Computed values

Sn3Ba (Pm-3m, No. 221) / SevenNet-l3i5 (machine-learned potential) / V/N 31 Å3/atom; vs measured: Sn3Ba (P63/mmc): volume 30.93 Å³/atom (120 K, diffraction)
TiHfO4 (P21/m, No. 11), at 6 GPa / PBE / lattice parameter a 5.251 Å / unit cell dimension b 3.350 Å / c-axis lattice parameter 7.418 Å / volumetric mass density 7.612 g/cm³ / nearest-neighbor distance averaged over all atoms 1.982 Å / distance from oxygen to the closest atom in its first coordination shell 1.952 Å; vs measured: TiHfO4 (Pbcn) at ambient pressure: density 7.21 g/cm³
In4PAs3 (Pc, No. 7) / MACE-MPA-0 (machine-learned potential) / θD from elastic constants 228.4 K
rutile SnO2 (P42/mnm, No. 136), +2% biaxial strain in the (110) plane / SevenNet-0 (machine-learned potential) / V/N 13 Å3/atom; vs measured: unstrained SnO2 (P42/mnm): volume 11.92 Å³/atom (diffraction)
cubic LaFeO3 (Pm-3m) / PBE / near-Fermi-level density of states (DOS, window half-width ≈ 0.2 eV) 0.487 states/eV per atom / degree of spin polarisation around EF -56.18 % / largest atomic spin magnetic moment 2.700 Bohr magnetons; vs measured: LaFeO3 (orthorhombic perovskite, Pnma): ordered moment 4.6 μB (for Fe)
ZnHf (Pm-3m, No. 221) / r2SCAN / V/N 18 Å3/atom
AlTi (P-6m2, No. 187), -3% biaxial strain in the (0001) plane / PBE / V/N 16 Å3/atom
MnLiO2 (P-1, No. 2) / HSE06 / net magnetization 0.0 μ_B/atom
SnTiBa2O6 (Amm2, No. 38), -1% uniaxial strain along [001] / PBE / V/N 14 Å3/atom
wurtzite CdTe, +1% uniaxial strain along [1-100] / PBEsol / hole effective mass (harmonic mean over directions) 0.165 m_e / total energy per atom referenced to zero strain 0.384 meV/atom / uniaxial stress (+ tensile, − compressive) 0.405 GPa; vs measured: unstrained CdTe (F-43m): hole mass 0.72 mₑ (of the heavy hole)
zinc blende AlAs (F-43m, No. 216), -3% biaxial strain in the (001) plane / CHGNet 0.3.0+D3(BJ) (machine-learned potential) / total energy per atom referenced to zero strain 0.152 meV/atom / direction-averaged in-plane stress σip (positive for tension) -0.430 GPa
CdSe5 (Pmn21, No. 31) / HSE06@PBE / theoretical bandgap 1.0 eV